Simulation summary

ordered In0.5Ga0.5S0.5Se0.5 [P-6m2], -1.5% biaxial strain in the (0001) plane / PBE+D3(BJ) / lattice constant a 3.751 Å / lattice constant c 16.27 Å / density 4.951 g/cm³ / mean distance to the nearest neighbour 2.495 Å / shortest distance from In to its first shell of neighbours 2.601 Å / longest distance from In to its first shell of neighbours 2.775 Å
matlockite-type NdOCl / DFT-PBEsol / lattice constant a 3.957 Å / lattice constant c 6.701 Å / density 6.195 g/cm³ / mean distance to the nearest neighbour 2.553 Å / shortest distance from Cl to its first shell of neighbours 3.063 Å / longest distance from Cl to its first shell of neighbours 3.957 Å [lab value: a = 4.018, c = 6.782 Å (PbFCl type)]
Sc4VN5 [R-3m] / DFT-PBEsol / lattice constant a 3.097 Å / lattice constant c 37.94 Å / density 4.754 g/cm³ / mean distance to the nearest neighbour 2.178 Å / shortest distance from Sc to its first shell of neighbours 2.206 Å / longest distance from Sc to its first shell of neighbours 2.217 Å
Sr2ZrCrO6 [P4/mmm] / DFT-PBEsol / lattice constant a 4.008 Å / lattice constant c 7.868 Å / density 5.446 g/cm³ / mean distance to the nearest neighbour 2.096 Å
α-MoTe2, -2% biaxial strain in the (0001) plane / rev-vdW-DF2 / lattice constant a 3.463 Å / lattice constant c 14.21 Å / density 7.899 g/cm³ / mean distance to the nearest neighbour 2.719 Å / shortest distance from Te to its first shell of neighbours 2.719 Å / longest distance from Te to its first shell of neighbours 2.719 Å [lab value: unstrained MoTe2 (2H, P63/mmc): a = 3.518, c = 13.974 Å (literature diffraction data); unstrained MoTe2 (P63/mmc): density 7.7 g/cm³]
MoCoSi [P-62m], +1.5% uniaxial strain along [11-20] / DFT-PBE / lattice constant a 6.046 Å / lattice constant c 3.597 Å / density 7.939 g/cm³ / mean distance to the nearest neighbour 2.384 Å / shortest distance from Mo to its first shell of neighbours 2.513 Å / longest distance from Mo to its first shell of neighbours 3.185 Å
ordered Ta0.5Nb0.5C [P4/mmm] / DFT-PBE / lattice constant a 3.167 Å / lattice constant c 4.477 Å / density 11.01 g/cm³ / mean distance to the nearest neighbour 2.239 Å
Bi2TaSbO8 [Cm], +1.5% biaxial strain in the (010) plane / DFT-PBEsol / lattice constant a 15.19 Å / lattice constant b 3.919 Å / lattice constant c 5.620 Å / density 8.423 g/cm³ / mean distance to the nearest neighbour 2.026 Å / shortest distance from O to its first shell of neighbours 1.886 Å
Ga3NO3 [R-3m] / DFT-PBE / lattice constant a 5.927 Å / lattice constant c 14.77 Å / density 6.011 g/cm³ / mean distance to the nearest neighbour 1.944 Å / shortest distance from O to its first shell of neighbours 1.935 Å / longest distance from O to its first shell of neighbours 2.109 Å
PtNi3Ge2Si2 [Pm], -1% biaxial strain in the (001) plane / DFT-PBE / lattice constant a 5.337 Å / lattice constant b 3.458 Å / lattice constant c 5.935 Å / density 8.681 g/cm³ / mean distance to the nearest neighbour 2.349 Å / shortest distance from Si to its first shell of neighbours 2.257 Å
MgPtAgGa [F-43m], at 2 GPa / DFT-PBEsol / lattice constant a 6.301 Å / density 10.54 g/cm³ / mean distance to the nearest neighbour 2.728 Å / shortest distance from Pt to its first shell of neighbours 2.728 Å / longest distance from Pt to its first shell of neighbours 2.728 Å / change in volume -1.517 %
FeCo3PtNi3 [P4mm], +1% uniaxial strain along [001] / DFT-PBE / lattice constant a 3.596 Å / lattice constant c 7.238 Å / density 10.71 g/cm³ / mean distance to the nearest neighbour 2.518 Å / shortest distance from Ni to its first shell of neighbours 2.506 Å / longest distance from Ni to its first shell of neighbours 2.616 Å